Calculated properties

formula	space group	system	functional	remark	result	experiment
ordered Hf$_{0.5}$Zr$_{0.5}$C	P4/mmm, #123	-	PBE	-	single-crystal elastic constant C33 485.0 GPa; single-crystal elastic constant C44 161.4 GPa; intraband plasma frequency ω$_{p}$ (isotropic average) 3.178 eV; in-plane Drude plasma frequency 3.148 eV; c-axis Drude plasma frequency 3.237 eV; ρ × λ (directional average) 30.77 10⁻¹⁶ Ω m²	-
PtSeTe	P-3m1	P-3m1 order with 25% unlike pairs	PET-OMAD-S (machine-learned potential)	doubtful: it includes the strain energy of another functional's geometry	ΔE$_{f}$ -0.37 eV per atom	-
Ge5Si3C2	Cm	-	LDA	doubtful: it includes the strain energy of another functional's geometry	ΔE$_{f}$ 0.34 eV per atom	-
niobium titanium oxide NbTi$_{3}$O$_{8}$	P6$_{3}$mc, #186	-	revPBE	-	ΔE$_{f}$ -2.77 eV per atom	-
tin zinc oxide SnZn$_{3}$O$_{4}$	P4/mmm, #123	-	r²SCAN	-	average volume per atom 11.7 Å^3/atom	-
SnPb$_{2}$SeTe$_{2}$	Imm2, #44	+0.8% (010) biaxial strain	r²SCAN	-	calculated bandgap energy 0.49 eV	-
Ba	Fm$\bar{3}$m, #225	-	PBEsol	-	average volume per atom 58.9 Å^3/atom	Ba (Im-3m): volume = 62.50 Å³/atom (5 K, diffraction)
lanthanum nickel silicide LaNi$_{2}$Si	R$\bar{3}$m, #166	[0001], [11$\bar{2}$0] shear strain component = +1.12%	CHGNet 0.3.0 (machine-learned potential)	-	strain energy per atom 0.049 meV/atom; shearing stress 0.090 GPa	-
ordered Zn$_{0.5}$Hg$_{0.5}$Se$_{0.5}$Te$_{0.5}$	P3m1, #156	-	PBE	-	incompressibility 40 GPa	-
FeCoNi	P3m1	-1.5% uniaxial strain along [0001]	PBE	-	density of states within about 0.2 eV of the Fermi energy 1.210 states/eV per atom; Fermi-surface average of v$_{F}$ 2.424 10⁵ m/s; spin polarization ratio near the Fermi energy -70.83 %; highest spin moment of any atom 2.474 Bohr magnetons	-
ordered Sc$_{0.5}$In$_{0.5}$N	P3m1, #156	-	PET-OMAD-S+D3(BJ) (machine-learned potential)	-	Hill-averaged shear modulus G$_{H}$ 43.68 GPa; Young's modulus (Voigt–Reuss–Hill average) 119.0 GPa; single-crystal elastic constant C11 224.6 GPa; single-crystal elastic constant C12 130.1 GPa; single-crystal elastic constant C13 112.6 GPa; single-crystal elastic constant C33 162.0 GPa	-
Au2Ga2SeTe3	Fmm2	on the lattice of In2Ga2SeTe3	PBE	doubtful	density of states within about 0.2 eV of the Fermi energy 0.099 states/eV per atom	-
copper chromium aluminum telluride CuCr$_{4}$AlTe$_{8}$	F$\bar{4}$3m, #216	uniaxially strained by +1.2% along [110]	PBE	-	mass density 5.927 g/cc; mean distance to the closest neighbouring atom 2.667 Å; shortest Cu–neighbor distance in the first coordination shell 2.629 Å; maximum distance from Cu to its first-shell neighbors 2.629 Å; mean transverse normal strain -0.379 %	-
mercury barium copper oxide HgBa$_{2}$CuO$_{4}$	P4/mmm, #123	+3% (001) biaxial strain, out-of-plane dimension fixed	PBEsol	-	density of states within about 0.2 eV of the Fermi energy 0.099 states/eV per atom; strain energy per atom 17.34 meV/atom; average in-plane normal stress (+ tensile, − compressive) 5.103 GPa	-
Al$_{2}$Zn$_{3}$Ge$_{3}$N$_{8}$	Cmm2, #35	+0.75% (001) biaxial strain	PBE	-	density of states within about 0.4 eV of the Fermi energy 0.024 states/eV per atom	-
ordered Zr$_{0.75}$Hf$_{0.25}$Se$_{2}$	Pmm2, #25	-	PBE+D3(BJ)	-	calculated smallest valence-to-conduction band gap at the same k-point 0.715 eV	-
ordered GaSb$_{0.75}$As$_{0.25}$	Cm, #8	+2% (001) biaxial strain	PBE	-	strain energy per atom 5.934 meV/atom; average in-plane normal stress (+ tensile, − compressive) 1.711 GPa	-
lanthanum scandium aluminum oxide La$_{2}$ScAlO$_{6}$	P4/mmm, #123	pressurized to 4 GPa	PET-OMat-S (machine-learned potential)	-	average volume per atom 12.0 Å^3/atom	-
ordered PbHf$_{0.5}$Ti$_{0.5}$O$_{3}$	P4mm, #99	-	MACE-MPA-0+D3(BJ) (machine-learned potential)	-	single-crystal elastic constant C11 252.7 GPa; single-crystal elastic constant C12 83.64 GPa; single-crystal elastic constant C13 86.06 GPa; single-crystal elastic constant C33 144.3 GPa; single-crystal elastic constant C44 -50.62 GPa	-
lead silicide Pb$_{5}$Si$_{6}$	C2/c, #15	pressurized to 6 GPa	PET-OMat-S (machine-learned potential)	-	average volume per atom 22.3 Å^3/atom	-
ordered AlSb$_{0.75}$As$_{0.25}$	P$\bar{4}$3m, #215	-	HSEsol	-	calculated bandgap energy 1.45 eV	-
MoTe2	-	sheet, +1.2% biaxial strain in its plane	HSE06	-	electron affinity χ 3.84 eV	-
Sn2PtS5Se	Cm	+3% biaxial strain in the (100) plane	GW (G0W0 from PBE)	-	calculated bandgap energy 1.61 eV	-
Al	-	-	r²SCAN	-	transverse elastic wave velocity in the polycrystal 3.807 km s⁻¹; Θ$_{D}$ (elastic) 504.3 K	transverse speed of sound = 3.04 km/s (polycrystal, 295 K), Debye temperature = 420 K (cubic)
low-temperature Sn$_{2}$Ni$_{3}$	-	-1% (001) biaxial strain	PBEsol	-	maximum distance from Ni to its first-shell neighbors 2.874 Å; perpendicular strain ε$_{⊥}$ along the (001) normal 0.868 %	-
GaB$_{3}$N$_{3}$As	Pmm2, #25	-	MACE-MPA-0+D3(BJ) (machine-learned potential)	-	ΔE$_{f}$ -0.27 eV per atom	-
Ti-Zn compound TiZn$_{2}$	I4/mmm, #139	-	PET-OMat-S (machine-learned potential)	-	incompressibility 96 GPa	-
copper sulfide Cu$_{2}$S	Pn$\bar{3}$m, #224	-	PET-OMAD-S (machine-learned potential)	-	average volume per atom 19.3 Å^3/atom	Cu2S (P43212): volume = 15.02 Å³/atom (diffraction)
indium aluminum oxide InAlO$_{3}$	R32, #155	-	MACE-MPA-0+D3(BJ) (machine-learned potential)	without LO-TO splitting	ω$_{max}$(Γ) 672 cm-1	-
Ge$_{2}$Sb$_{2}$Te$_{5}$	Cm, #8	-	PBEsol	-	average volume per atom 29.9 Å^3/atom	-
ordered Mg$_{0.25}$Zn$_{0.75}$O	Amm2, #38	uniaxially strained by -0.8% along [010]	PET-OMat-S (machine-learned potential)	-	average volume per atom 12.3 Å^3/atom	-
ordered Hf$_{0.5}$Zr$_{0.5}$NbO$_{4}$	P$\bar{4}$m2, #115	+2% (001) biaxial strain, out-of-plane dimension fixed	PBE	-	strain energy per atom 15.08 meV/atom; average in-plane normal stress (+ tensile, − compressive) 10.95 GPa	-